DFT results

At the vdW-DF-C09 level, Ca1 Ge1 Sr1 in Pnma, orthorhombic shows a V/N of 30 A^3/atom. Measurements on it find a volume of 30.77 Å³/atom (diffraction). According to PBEsol+D3(BJ), Al1 Ga2 In3 Se6 in Cm, monoclinic (remark: doubtful: it relaxed to a cell whose proportions differ from the given one's by over 8%) has a V/N of 23 A^3/atom. According to DFT-PBE, Ca2 O6 Ti1 Zr1 in I4/m, tetragonal has a V/N of 12 A^3/atom. At the vdW-DF level, TiVMo2S8 in P-1 shows a V/N of 20 A^3/atom.